Computed values

HSE06 predicts that HgSn(BO3)2 (R-3) has a V/N of 11.0 Å3/atom. r2SCAN predicts that Gd₂Zn₆Ge₃ (gadolinium zinc germanide) (No. 189) has a V/N of 18.0 Å3/atom. As measured, Gd2Zn6Ge3 (P-62m) has a volume of 18.29 Å³/atom (diffraction). r2SCAN gives CuTaO3 (C2/m) a V/N of 13.7 Å3/atom. HSE06 predicts that Mg₂GaSbO₆ (No. 146) has a V/N of 10.5 Å3/atom. r2SCAN+rVV10 predicts that NaGeTaO5 (C2/c) has a V/N of 12.7 Å3/atom. Measurements on it find a volume of 12.88 Å³/atom (295 K, diffraction). r2SCAN+rVV10 gives Ag₃CuCl₄ (silver copper chloride) (No. 31) a V/N of 22.5 Å3/atom. rev-vdW-DF2 predicts that PdTeIBr (No. 2) has a V/N of 28.4 Å3/atom. r2SCAN gives BaGd₂S₄ (barium gadolinium sulfide) (No. 62) a V/N of 26.4 Å3/atom. r2SCAN gives TlNbTeO₆ (No. 46) a V/N of 15.3 Å3/atom. r2SCAN gives LaCu₃S₃ (lanthanum copper sulfide) (No. 148) a V/N of 18.8 Å3/atom. r2SCAN+rVV10 predicts that TbBi (Pm-3m) has a V/N of 28.9 Å3/atom. In the lab, TbBi (Fm-3m) shows a volume of 30.96 Å³/atom (diffraction). r2SCAN+rVV10 predicts that Tl₂Hg₃Se₄ (thallium mercury selenide) (No. 15) has a V/N of 27.9 Å3/atom. Measurements on it find a volume of 27.26 Å³/atom (293 K, diffraction).